| crystal | symmetry | system | functional | remark | maximum zone-center phonon frequency (no LO-TO splitting) [cm⁻¹] | expt. |
|---|---|---|---|---|---|---|
| TiPt₆Pd | P4/mmm | (001) biaxial strain, ε = +1% | EAM (force field) | without LO-TO splitting | 243 | - |
| LaIrGe2Sn | I4mm | - | PET-OMat-S (machine-learned potential) | without LO-TO splitting | 241 | - |
| CsK₄CuO₂S | P4/mmm | - | MACE-MPA-0 (machine-learned potential) | without LO-TO splitting | 619 | - |
| CsNaNb2O6 | Pm | - | MACE-MPA-0 (machine-learned potential) | without LO-TO splitting | 829 | - |
| RbLaSnBr₆ | P312 | (11-20) biaxial strain, ε = -1% | DFT-r2SCAN | without LO-TO splitting | 164 | - |
| wurtzite cadmium oxide | - | (10-10) biaxial strain, ε = +3% | vdW-DF3-opt2 | without LO-TO splitting | 431 | unstrained CdO (rocksalt, Fm-3m): highest zone-centre phonon = 262 cm⁻¹ (infrared measurements) |
| LiZrRuSb | F-43m | - | DFT-PBEsol | without LO-TO splitting | 391 | - |
| FrGaTe2 | P63/mmc | - | PET-MAD-S 1.6 (machine-learned potential) | without LO-TO splitting | 169 | - |